PET-OMAD-S (machine-learned potential) run on ZnAl2Se4 (Aem2) finished: atomic volume = 23.5 Å3/atom [experimental value: ZnAl2Se4 (I-4): volume = 23.58 Å³/atom (diffraction)]
r²SCAN run on orthorhombic Sn8AuPd (C222), +3.38% shear strain between [001] and [100] finished: calculated bandgap = 0.00 eV
PET-OMat-S (machine-learned potential) run on orthorhombic Fe4Ba2P3Br3 (Amm2), -1.5% uniaxial strain along [100] finished: atomic volume = 23.8 Å3/atom
GGA-PBE run on zinc-blende InP, -1% biaxial strain in the (001) plane finished: elastic strain energy = 1.428 meV per atom, average in-plane stress (tensile positive) = -0.869 GPa
GGA-PBE run on trigonal ordered Ga0.875Al0.125N (P3m1) (remark: doubtful: it includes the strain energy of another functional's geometry) finished: heat of formation = -0.60 eV atom⁻¹
CHGNet 0.3.0 (machine-learned potential) run on spinel Ni3O4, +2.4% shear strain between [001] and [110] finished: elastic strain energy = -1.031 meV per atom, τ = 1.012 GPa
PBE+D4 run on monoclinic BiNaO2 (C2/c) finished: atomic volume = 15.4 Å3/atom [experimental value: volume = 15.60 Å³/atom (diffraction)]
GGA-PBE run on CuO, two-dimensional structure, on the lattice of SnO finished: D(E) averaged from about 0.2 eV below to about 0.2 eV above EF = 1.218 states/eV per atom